Simulation summary

| Crystal | Space group | Case | Theory | Remark | ω_max(Γ) [cm-1] | measured |
|---|---|---|---|---|---|---|
| LaRu3Si2 | P6/mmm, hexagonal | +3% [0001] uniaxial strain, lateral dimensions fixed | DFT-PBE | without LO-TO splitting | 371 | - |
| Sb2Se2Te | R-3m | - | PBE+D3(BJ) | without LO-TO splitting | 192 | - |
| Sc2AlGaN4 | Pmmm, orthorhombic | - | DFT-r2SCAN | without LO-TO splitting | 720 | - |
| ZnTe | P6222 | - | DFT-PBEsol | without LO-TO splitting | 202 | ZnTe (zinc blende, F-43m): highest zone-centre phonon 177 cm⁻¹ (single crystal, 300 K, off-resonance Raman) |
| fluorite-type SnO2 | Fm-3m, cubic | lattice parameters set to ZrO2 values | PET-OMat-S (machine-learned potential) | without LO-TO splitting | 519 | unstrained SnO2 (rutile (cassiterite), P42/mnm): highest zone-centre phonon 773 cm⁻¹ (Raman) |
| GeSiO4 | Cmmm, orthorhombic | -1% [001] uniaxial strain | rigid-ion Morse (force field) | without LO-TO splitting | 1007 | - |
| CoAgZn2 | P4/mmm | +1% biaxial strain in the (001) plane, other dimensions held | DFT-PBE | without LO-TO splitting | 217 | - |
| Al2SbAs | P-4m2, tetragonal | - | DFT-PBEsol | without LO-TO splitting | 355 | - |